Simulation summary

hexagonal La2O3, [1-100] axis strained uniaxially by +1.5% by GW (G0W0@PBE) => calculated E_g 5.29 eV [measured: unstrained La2O3 (P-3m1): band gap = 6.0 eV (indirect, approximate)]
In2GaAl3N6 (space group Cm), [010] axis strained uniaxially by +1.6% by AM05 => calculated E_g 1.38 eV
ordered Ge0.5Si2.5N4 (space group Pm), biaxial ε_∥ = -1%, (001) plane by rSCAN => calculated E_g 4.77 eV
TiW2N3 (space group I4/mmm) by DFT (PBE) => calculated E_g 0.00 eV
ordered Si0.5Ge0.25Sn0.25 (space group P-4m2), -3% [001] uniaxial strain, lateral dimensions fixed by HSE06@PBE => calculated E_g 0.64 eV
ordered Hf0.25Zr0.25Ti0.5O2 (space group P422), [110] axis strained uniaxially by -1.5% by r2SCAN meta-GGA => calculated E_g 3.36 eV
MgZn3F8 (space group Immm) by AM05 => calculated E_g 4.05 eV
AsSbSe2Te (space group P2/m) by HSE06 hybrid DFT (remark: doubtful: the step to a band edge, which was taken from another method's bands, may not hold here) => calculated E_g 0.27 eV
ordered Sn0.125Ge0.25Si0.625 (space group P3m1), biaxial ε_∥ = +0.8%, (0001) plane by DFT (PBEsol) => calculated E_g 0.00 eV
WReS2Se2, sheet by revPBE => calculated E_g 0.27 eV
ordered Hf0.5Zr0.5SeTe, 2D sheet, in-plane ε_xx = ε_yy = +3% by DFT (PBE) => calculated E_g 0.00 eV
ordered In0.25Ga0.75Sb (space group R3m) by DFT (PBEsol) => calculated E_g 0.00 eV [measured: In0.25Ga0.75Sb (alloy, F-43m): band gap = 0.5 eV (polycrystal, 300 K, electrical and optical)]
TaNbMn4 (space group F-43m) by WC => calculated E_g 0.00 eV
Ag3CuIn8 (space group C222), [100] axis strained uniaxially by -2.4% by DFT (PBEsol) => calculated E_g 0.00 eV
Hf2GeSiO8 (space group I-4), +1.5% biaxial strain in the (110) plane by HSE06@PBE => calculated E_g 6.22 eV
NbWS4 (space group Cm), -1% biaxial strain in the (100) plane by PBE+D3(BJ) => calculated E_g 0.00 eV
GeSi2N4 (space group Imma), biaxial ε_∥ = +1.6%, (001) plane by HSE06@PBE => calculated E_g 2.97 eV
TlCl (space group Pm-3m) by PBE0 => calculated E_g 3.23 eV [measured: band gap = 3.2 eV (single crystal, luminescence excitation spectra)]
NbWS2Se2, 2D sheet by revPBE => calculated E_g 0.00 eV
Mn2Al2PbGe (space group P4mm) by PW91 => calculated E_g 0.00 eV
ordered SnS1.5Se0.5 (space group P3m1) by DFT-LDA => calculated E_g 0.46 eV
HfZrW4 (space group F-43m), +4.5% biaxial strain in the (001) plane by PW91 => calculated E_g 0.00 eV
VNbO4 (space group Cmmm), biaxial ε_∥ = +1%, (001) plane by DFT (PBEsol) => calculated E_g 0.00 eV
2H-SnS2 (space group P-3m1), -2.4% biaxial strain in the (0001) plane by HSE06@PBE => calculated E_g 2.12 eV [measured: unstrained SnS2 (2H polytype, hexagonal layered, P-3m1): band gap = 2.48 eV (single crystal, 0 K, FTIR optical absorption)]
Hg2ZnSe3 (space group I-4m2) by PBE0 => calculated E_g 0.83 eV
ordered Ba0.5Ca0.5Cu2O2 (space group I-4m2) by MS2 => calculated E_g 1.52 eV
ordered YTa0.5Nb0.5O4 (space group P2), P = 8 GPa by r2SCAN meta-GGA => calculated E_g 4.06 eV
In4Te2SeS (space group P3m1), P3m1 order with 25% unlike pairs by PBE+D3 (remark: doubtful: the gap is so narrow that the bands may be crossed or inverted) => calculated E_g 0.10 eV
marcasite RuP2 by HSE06@PBE => calculated E_g 0.96 eV [measured: optical gap = 0.8 eV (298 K)]
Sr2HfSnO6 (space group P4/m), fixed Sr2HfPbO6 cell by DFT (PBEsol) => calculated E_g 2.67 eV
Bi2S3, 2D sheet, in-plane ε_xx = ε_yy = +3.6% by HSE06@PBE => calculated E_g 1.38 eV
CsSrI3 (space group Pm-3m) by DFT (PBEsol) => calculated E_g 3.60 eV